{"formula": "CuGePS", "sg": "R3m, rhombohedral", "case": "+2.25% shear strain between [1-100] and [11-20]", "xc": "DFT-PBEsol", "theoretical bandgap [eV]": 0.00}
{"formula": "Ta-W-Ti compound Ta2W2Ti", "sg": "I4mm, tetragonal", "xc": "r²SCAN+rVV10", "theoretical bandgap [eV]": 0.00}
{"formula": "Ca2AuP", "sg": "R3m", "xc": "DFT (r2SCAN)", "theoretical bandgap [eV]": 0.51}
{"formula": "orthorhombic barium indium oxide", "case": "-1.2% uniaxial strain along [100]", "lab value": "Ba2In2O5 (Ima2): optical gap = 2.94 eV (at an unstated temperature, by diffuse reflectance spectroscopy, on a polycrystal)", "xc": "DFT (LDA)", "theoretical bandgap [eV]": 0.93}
{"formula": "InGa5P3Sb3", "sg": "P3m1, trigonal", "xc": "r²SCAN+D3(BJ)", "theoretical bandgap [eV]": 0.00}
{"formula": "Zr3S2Se4", "sg": "P-3m1, trigonal", "case": "+2% biaxial strain in the (0001) plane, other dimensions held", "xc": "HISS", "theoretical bandgap [eV]": 1.57}
{"formula": "Nb4VCrC2N4", "sg": "Cm, monoclinic", "case": "+3% biaxial strain in the (100) plane", "xc": "DFT-PBEsol", "theoretical bandgap [eV]": 0.00}
{"formula": "MgHfN2 (magnesium hafnium nitride)", "sg": "R-3m, rhombohedral", "case": "-1.5% uniaxial strain along [0001], other dimensions held", "xc": "DFT-PBEsol", "theoretical bandgap [eV]": 1.21}
{"formula": "rhombohedral Ba2BiTaO6", "case": "-1% biaxial strain in the (10-10) plane", "lab value": "Ba2BiTaO6 (R-3): band gap = 3.2 eV (film, 40 nm, optical absorption)", "xc": "hybrid DFT (HSE06)", "remark": "doubtful: the cells may differ in a second way, such as a distortion that only some of them made, so their differences needn't come from the stated change", "theoretical bandgap [eV]": 3.44}
{"formula": "AlGa3TiO8 (aluminum gallium titanium oxide)", "sg": "Cm, monoclinic", "xc": "DD-PBE0+SOC", "theoretical bandgap [eV]": 5.08}
{"formula": "Mn2Hg2SeTe3", "sg": "P3m1", "xc": "hybrid DFT (HSE06)", "remark": "not the ground state; doubtful", "theoretical bandgap [eV]": 0.23}
{"formula": "SrAuSb (strontium gold antimonide)", "sg": "P-6m2, hexagonal", "case": "-0.8% uniaxial strain along [11-20]", "xc": "hybrid DFT (HSE06)", "theoretical bandgap [eV]": 0.00}
{"formula": "SrAgSi", "sg": "I-4m2", "xc": "DFT-PBEsol", "theoretical bandgap [eV]": 0.00}
{"formula": "ordered Ge0.125Si0.875", "sg": "R3, rhombohedral", "case": "on the lattice of SnSi7", "xc": "DFT-PBEsol", "theoretical bandgap [eV]": 0.00}
{"formula": "Hf-Cu-Ga compound HfCuGa2", "sg": "P4/mmm, tetragonal", "case": "on the lattice of TaCuGa2", "xc": "DFT (LDA)", "theoretical bandgap [eV]": 0.00}
{"formula": "SrAs2S4", "sg": "P1, triclinic", "xc": "DFT-PBEsol", "theoretical bandgap [eV]": 1.14}
{"formula": "MgZnO2", "sg": "I41/amd", "case": "-1.5% biaxial strain in the (001) plane", "lab value": "MgZnO2 (alloy, P63mc): band gap = 4.5 eV (film)", "xc": "SCAN", "theoretical bandgap [eV]": 2.43}
{"formula": "Y-Co-Ga compound YCo4Ga", "sg": "F-43m, cubic", "xc": "mBEEF", "theoretical bandgap [eV]": 0.00}
{"formula": "Zn2HfO4", "sg": "Imma", "xc": "PBEsol+U", "theoretical bandgap [eV]": 2.41}
{"formula": "Mg2Hg2STe3", "sg": "Pmm2, orthorhombic", "xc": "hybrid DFT (HSE06)", "theoretical bandgap [eV]": 1.15}
{"formula": "2H-chromium disulfide", "sg": "P6_3/mmc, hexagonal", "xc": "HSEsol", "remark": "doubtful: a missing or small moment may come from starting with too little spin, or none", "theoretical bandgap [eV]": 0.91}
{"formula": "Li2O (dilithium oxide)", "sg": "Fm-3m, cubic", "case": "+1.6% uniaxial strain along [110]", "lab value": "unstrained Li2O (Fm-3m): band gap = 8.0 eV", "xc": "PBEsol+D3", "theoretical bandgap [eV]": 4.92}
{"formula": "LiZnP", "sg": "P4/nmm", "lab value": "LiZnP (F-43m): band gap = 2.12 eV (95 K)", "xc": "hybrid DFT (HSE06)", "theoretical bandgap [eV]": 1.70}
{"formula": "ordered Ga0.625Al0.375P", "sg": "P3m1, trigonal", "xc": "hybrid DFT (HSE06)", "theoretical bandgap [eV]": 2.26}
{"formula": "K2PbSe2 (potassium lead selenide)", "sg": "P-3m1, trigonal", "xc": "DFT (r2SCAN)", "theoretical bandgap [eV]": 1.42}
{"formula": "WTiSiN", "sg": "Pmm2, orthorhombic", "xc": "DFT (LDA)", "theoretical bandgap [eV]": 0.00}
{"formula": "Heusler TiCu2Al", "xc": "hybrid DFT (HSE06)", "theoretical bandgap [eV]": 0.00}
{"formula": "BSe (boron monoselenide)", "sg": "P-3m1, trigonal", "xc": "DFT (r2SCAN)", "theoretical bandgap [eV]": 2.30}
{"formula": "Na2LiSb (sodium lithium antimonide)", "sg": "Fm-3m, cubic", "xc": "hybrid DFT (HSE06)", "theoretical bandgap [eV]": 1.18}
{"formula": "TaW5", "sg": "P-3m1", "xc": "hybrid DFT (HSE06)", "theoretical bandgap [eV]": 0.00}
{"formula": "cubic perovskite CaNbO3", "sg": "Pm-3m, cubic", "xc": "hybrid DFT (HSE06)", "theoretical bandgap [eV]": 0.00}
{"formula": "MgZn3Se3Te", "sg": "P3m1", "xc": "GW (G₀W₀@r²SCAN)", "theoretical bandgap [eV]": 1.87}